How well do first-principles methods describe spinel MgV2O4 (Fd-3m)?

Volume: calculated: r2SCAN meta-GGA 10.57 Å³/atom; SCAN 10.56 Å³/atom; DFT (PBE) 10.67 Å³/atom; r²SCAN+rVV10 10.41 Å³/atom | experiment: 10.66 Å³/atom (diffraction)
Density: calculated: DFT (PBE) 4.23 g/cm³; r²SCAN+rVV10 4.32 g/cm³; SCAN 4.27 g/cm³; r2SCAN meta-GGA 4.27 g/cm³ | experiment: 4.31 g/cm³ (magnesiocoulsonite, spinel, natural mineral); 4.246 g/cm³ (spinel, X-ray density)